DFT (PBEsol) run on LiMgFeO₃ [Imm2, orthorhombic], [001] axis strained uniaxially by +1.5% (remark: doubtful: it relaxed to a cell whose proportions differ from the given one's by over 8%) finished: calculated band gap = 0.45 eV
rVV10 run on CCl₃F₃Si [C2/m, monoclinic], P = 3 GPa finished: calculated band gap = 5.67 eV
hybrid DFT (HSE06) run on URhAl [P-62m, hexagonal], [0001] axis strained uniaxially by +2.25% finished: calculated band gap = 0.00 eV [experiment: unstrained URhAl (P-62m): band gap = 0 eV (a metal, no gap)]
HSE12 run on Al5PSb4 [R3m], +1.5% biaxial strain in the (0001) plane, other dimensions held finished: calculated band gap = 1.08 eV
r2SCAN+D4 run on chalcopyrite AgAlSe₂ [I-42d, tetragonal], (001) biaxial strain, ε = -0.5% finished: calculated band gap = 1.78 eV [experiment: unstrained AgAlSe2 (chalcopyrite, I-42d): band gap = 2.55 eV]
hybrid DFT (HSE06) run on B₅P₂AsSb₂ [R3m, rhombohedral], ordering with R3m symmetry, 12% of pairs unlike finished: calculated band gap = 1.03 eV
hybrid DFT (HSE06) run on CaCl2 [Pnma] finished: calculated band gap = 7.06 eV [experiment: CaCl2 (Pnnm): band gap = 10.5 eV (single crystal, XPS and quantum yield)]
DD-r2SCANH run on kyanite (Al₂SiO₅) finished: calculated band gap = 9.73 eV [experiment: band gap = 9.4 eV (kyanite, 300 K, normal-incidence specular reflectance)]
GLLB-SC run on palmierite-type Ba₃V₂O₈, (0001) biaxial strain, ε = -1% finished: calculated band gap = 5.99 eV [experiment: unstrained Ba3V2O8 (rhombohedral, R-3m): optical gap = 4.0 eV (fundamental absorption boundary, optical absorption)]
DFT (PBEsol) run on MgTa₂S₄ [Imm2, orthorhombic] (remark: doubtful: the gap is so narrow that the bands may be crossed or inverted) finished: calculated band gap = 0.10 eV
MN12-SX run on In₄Ga₂Te₃Se₃ [P3m1, trigonal], P = 8 GPa finished: calculated band gap = 0.64 eV
r2SCAN-L run on MoAs₂ [Cmc2₁, orthorhombic], (001) biaxial strain, ε = -1% finished: calculated band gap = 0.00 eV [experiment: unstrained MoAs2 (C2/m): band gap = 0 eV (a metal, no gap)]